Calculated properties

At the r²SCAN level, Sc3Ni2Rh [P4/mmm] shows a bulk modulus of 127 GPa. When TlBiS2 (R-3m) is measured, the bulk modulus is 37.65 GPa (powder, equation of state under pressure). At the r2SCAN+rVV10 level, TlBiS2 [R-3m] shows a bulk modulus of 49 GPa. At the r²SCAN level, AlPd<sub>6</sub>W [P4/mmm] shows a bulk modulus of 207 GPa. At the r²SCAN level, PtRu<sub>2</sub>Y<sub>4</sub> [R-3m] shows a bulk modulus of 95 GPa. According to r2SCAN+rVV10, SnBi<sub>4</sub>Se<sub>7</sub> [P-3m1] has a bulk modulus of 36 GPa. At the r²SCAN level, PtRuNb<sub>6</sub> [Pm-3] shows a bulk modulus of 220 GPa. At the r²SCAN level, MnSc<sub>2</sub>Si [Amm2] shows a bulk modulus of 76 GPa. At the r²SCAN level, Ag<sub>4</sub>MgY<sub>3</sub> [P4/mmm] shows a bulk modulus of 69 GPa. At the r2SCAN+U level, Mn<sub>3</sub>P<sub>4</sub>O<sub>14</sub> [P1] shows a bulk modulus of 40 GPa. At the r²SCAN level, GaAg<sub>3</sub>La [Cm] shows a bulk modulus of 71 GPa. According to r²SCAN, CuSrF<sub>6</sub> [P-1] has a bulk modulus of 53 GPa. According to r2SCAN+rVV10, CrSbTe<sub>3</sub> [Pnma] has a bulk modulus of 33 GPa. At the r²SCAN level, Co<sub>6</sub>LiP<sub>4</sub> [P-6m2] shows a bulk modulus of 210 GPa. At the r²SCAN level, Ir<sub>4</sub>TiMg<sub>3</sub> [P4/mmm] shows a bulk modulus of 182 GPa. At the r²SCAN level, LuCuS2 [Pnma] shows a bulk modulus of 80 GPa. At the r²SCAN level, ScGaO3 [P63cm] shows a bulk modulus of 198 GPa. According to r²SCAN, Ga<sub>6</sub>Mg<sub>2</sub>Sc [P6/mmm] has a bulk modulus of 70 GPa. According to r²SCAN, Sc<sub>2</sub>NiBaS<sub>4</sub> [Cmcm] has a bulk modulus of 82 GPa. According to r2SCAN+U, AlNiY<sub>2</sub>O<sub>6</sub> [P2<sub>1</sub>/c] has a bulk modulus of 189 GPa. According to r²SCAN, Ti<sub>3</sub>ZrSi<sub>4</sub> [Pm] has a bulk modulus of 152 GPa. At the r2SCAN+U level, cubic perovskite MnRbCl<sub>3</sub> shows a bulk modulus of 35 GPa. At the r2SCAN+rVV10 level, Ba4As2P [I-42d] shows a bulk modulus of 36 GPa. At the r²SCAN level, TaNb14Pt [Cmmm] shows a bulk modulus of 185 GPa. According to r²SCAN, Al<sub>2</sub>Hf<sub>2</sub>Sc [P4/mbm] has a bulk modulus of 107 GPa.